We ran PBE0 on Li2GeO3 (space group Cmc21) and found that its calculated least direct gap is 6.51 eV and its density is 3.51 g/cm³. Experimentally, it has an optical gap of 6.0 eV and a density of 3.5 g/cm³ (single crystal, 293 K, ultrasonic velocity).